Simulation summary

r2SCAN predicts that tetragonal LaGeAl3 in I4mm has an atomic volume of 21 Å³ per atom. r2SCAN+D3(BJ)-ATM gives Fr2CuAgTiS4 in C222 a harmonic mean of the directional hole effective masses of 0.999 m_0. r2SCAN predicts that cubic Li3Tl in Fm-3m (under an applied pressure of 3 GPa) has an atomic volume of 17 Å³ per atom. In experiments on Li3Tl (Fm-3m) at ambient pressure, the volume is 18.55 Å³/atom (diffraction). GW (G₀W₀@r2SCAN) predicts that Ba3Mg2Cu2P4 in P-3m1 (on the lattice of Ba3Mg2Cu2As4) has a theoretical band gap E_g of 0.7 eV. r2SCAN gives hexagonal ScZrSnN in P6_3mc (lattice parameters set to ScTiSnN values) a nearest-neighbor distance averaged over all atoms of 2.377 Å and a mean bond length between the Zr site and its 3 nearest neighbours of 2.254 Å. r2SCAN gives SrTiF6 in R-3m (-0.75% biaxial strain in the (0001) plane) an E(ε) − E(0) of 0.702 meV per atom and a mean biaxial stress (tension positive) of -1.192 GPa. r2SCAN gives tetragonal Sr2Mo4SiGe3C2 in I4mm an enthalpy of formation of -0.3 eV atom⁻¹. HSE06 gives cubic Ba2TiMnO6 in Fm-3m (remark: not the ground state; doubtful) an average electron effective mass of 0.41 m_0.